Calculated properties

Task: estimate the PET-MAD-S 1.6+D3(BJ) (machine-learned potential) result for ScInN2 (space group R-3m).
Answer: bulk modulus K 201 GPa

Task: estimate the SevenNet-l3i5 (machine-learned potential) result for rock-salt SnSe (space group Fm-3m).
Answer: bulk modulus K 48 GPa
As measured, SnSe (GeS-type orthorhombic (Phase I), Pnma) has a bulk modulus of 39.8 GPa (powder, 300 K, EOS fit to synchrotron XRD P-V data).

Q: What does DFT-r2SCAN give for L12-ordered Au₃Ag?
A: The bulk modulus K is 140 GPa.

Task: estimate the MACE-MPA-0 (machine-learned potential) result for Mo₄CoPtNi₂ (space group P4/mmm).
Answer: bulk modulus K 258 GPa

Q: What does PET-OMat-S (machine-learned potential) give for ZrTiInC (space group P-6m2)?
A: The bulk modulus K is 112 GPa.
Experimentally, ZrTiInC (211 MAX phase solid solution, hexagonal, P63/mmc) has a bulk modulus of 131 GPa (300 K, high-pressure synchrotron XRD in DAC).

Q: What does DFT-PBEsol give for BaK₂S₂ (space group P-3m1)?
A: The bulk modulus K is 28 GPa.

Task: estimate the PET-OMat-S (machine-learned potential) result for MnCo₂Pt (space group Pmm2).
Answer: bulk modulus K 138 GPa

Q: What does PET-OMAD-S (machine-learned potential) give for KLi₃H₈N₄ (space group I-4)?
A: The bulk modulus K is 18 GPa.

Q: What does DFT-PBE give for InB₃P₄ (space group P-43m)?
A: The bulk modulus K is 118 GPa.

Task: estimate the DFT-r2SCAN result for CSi7 (space group Pm).
Answer: bulk modulus K 108 GPa

Q: What does GFN1-xTB (tight binding) give for Al₅BP₆ (space group Cm)?
A: The bulk modulus K is 76 GPa.

Task: estimate the rigid-ion Morse (force field) result for titanium orthosilicate (TiSiO₄) (space group F-43m).
Answer: bulk modulus K 109 GPa

Q: What does SevenNet-l3i5+D3(BJ) (machine-learned potential) give for antimony sulfide (Sb₂S₃) (space group R-3m)?
A: The bulk modulus K is 50 GPa.
As measured, Sb2S3 (Pnma) has a bulk modulus of 27.2 GPa (300 K, synchrotron powder XRD).

Q: What does PET-MAD-S 1.6 (machine-learned potential) give for Mg₂CdZnS₄ (space group Cm)?
A: The bulk modulus K is 62 GPa.

Task: estimate the PET-OMat-S (machine-learned potential) result for FeTi₂S₃Se (space group Cm).
Answer: bulk modulus K 61 GPa

Task: estimate the PET-OMat-S (machine-learned potential) result for LiIn₂H₆ (space group P321).
Answer: bulk modulus K 30 GPa

Task: estimate the PET-OMAD-S (machine-learned potential) result for PtPbSeTe (space group P4/mmm).
Answer: bulk modulus K 83 GPa

Q: What does r2SCAN+rVV10 give for rock-salt ZrC (space group Fm-3m)?
A: The bulk modulus K is 234 GPa.
Experiment gives ZrC (Fm-3m) a bulk modulus of 206 GPa (298 K).

Q: What does PBE+D3(BJ) give for indium monotelluride (InTe) (space group Pm-3m)?
A: The bulk modulus K is 44 GPa.
Measurements on InTe (Pm-3m) find a bulk modulus of 90.2 GPa (8-coordinate, high-pressure phase).

Task: estimate the SevenNet-0 (machine-learned potential) result for Be₃ZnO₄ (space group Amm2).
Answer: bulk modulus K 167 GPa

Q: What does PET-MAD-S 1.6 (machine-learned potential) give for Zr₂NbMo₂C₅ (space group I4/mmm)?
A: The bulk modulus K is 253 GPa.

Q: What does DFT-PBEsol give for BaSrTiZrO₆ (space group Pmmm)?
A: The bulk modulus K is 172 GPa.

Q: What does DFT-PBEsol give for SrCaTe2 (space group P4/mmm)?
A: The bulk modulus K is 38 GPa.

Q: What does DFT-PBEsol give for LiScS₂ (space group P-6m2)?
A: The bulk modulus K is 64 GPa.